crystal	space group	case	method	remark	atomic volume [A^3/atom]	measured
YAuAl	F-43m, #216	-	DFT-PBEsol	-	23.2	-
TiMoSe2S2	P-6m2, #187	-1% biaxial strain in the (0001) plane	PBE+D3(BJ)	-	18.7	-
Cr3MnGaSn	P4mm	-	PET-OMat-S (machine-learned potential)	-	13.3	-
Pb3Si3N8	Pm, #6	-	DFT-PBEsol	-	13.9	-
Ti2CN	R-3m, #166	+2% biaxial strain in the (0001) plane	DFT-PBEsol	-	9.9	-
Hg3S2Se	P3m1	at 2 GPa	Stillinger-Weber (force field)	-	25.3	-
Lu4IrAuAg2	R-3m	-2.4% uniaxial strain along [0001]	revPBE	-	21.5	-
Pt2Ge	P6_3/mmc, #194	-	MACE-MPA-0 (machine-learned potential)	-	15.7	-
CdCuO2	P3m1	-	DFT (LDA)	doubtful	12.9	-
cubic BaTiO3	-	+0.5% uniaxial strain along [110]	rigid-ion Morse (force field)	-	12.9	unstrained BaTiO3 (Pm-3m): volume = 13.14 Å³/atom (298 K, diffraction)
Mg2InGa3O8	R-3m, #166	+1.6% biaxial strain in the (0001) plane	MACE-MPA-0 (machine-learned potential)	-	11.6	-
Al2O3	R3m	-	DFT (LDA)	-	8.9	Al2O3 (R-3c): volume = 8.47 Å³/atom (diffraction)
LaInSb	I4_1md, #109	at 1.5 GPa	DFT-PBE	-	30.6	-
Nb2W3C2N3	P-6m2, #187	-1% biaxial strain in the (0001) plane	MACE-MPA-0 (machine-learned potential)	-	10.3	-
Cs2NaScCl6	P4/mmm, #123	at 8 GPa	DFT-PBEsol	-	23.1	-
Ta4Fe2C	Fd-3m, #227	-	DFT-PBE	-	14.2	-
Co3PtPd8Ni4	R3m, #160	at 16 GPa	DFT-PBEsol	-	12.2	-
TiSiO4	P2, #3	at 5 GPa	optB88-vdW	-	13.1	-
Pb3Zr2TiO9	Amm2, #38	-4.5% biaxial strain in the (100) plane	MACE-MPA-0 (machine-learned potential)	-	13.7	-
SnPbSi	P3m1, #156	-	PET-MAD-S 1.6 (machine-learned potential)	doubtful: it relaxed to a cell whose proportions differ from the given one's by over 8%	31.7	-
La4ZrSi2O12	R-3, #148	-2.4% biaxial strain in the (0001) plane	SevenNet-l3i5+D3(BJ) (machine-learned potential)	-	11.5	-
SrZrRu6Si4	P6/mmm, #191	at 2 GPa	DFT-PBEsol	-	15.5	-
ordered Hf0.5Ti0.5S2	Cmmm, #65	+4.5% biaxial strain in the (001) plane	PET-OMAD-S (machine-learned potential)	-	21.6	-
WAs2	I4/mmm, #139	-	DFT (LDA)	-	17.3	-
Ba3Zr2S4Te3	I4mm, #107	-	DFT-PBE	-	32.4	-
BaFe2HfO6	R3, #146	+2% biaxial strain in the (10-10) plane	SevenNet-l3i5 (machine-learned potential)	-	13.3	-
VSnS4	P3m1	spins alternating (10-10) planes	PBE+D3(BJ)	-	19.9	-
Sr3CdNb2O9	P-3m1, #164	-	r2SCAN+rVV10	-	13.8	-
Ag2NiSn	Pmmn, #59	at 5 GPa	DFT-PBE	-	16.5	-
Ti4W2AlSn	R-3m, #166	-	optB86b-vdW	-	16.3	-
Ti2WNiSi4	Pm, #6	-1.2% biaxial strain in the (001) plane	DFT-PBEsol	-	13.5	-
ordered W0.375Mo0.625N	P3m1, #156	+2.4% uniaxial strain along [0001]	PET-OMat-S (machine-learned potential)	-	10.3	-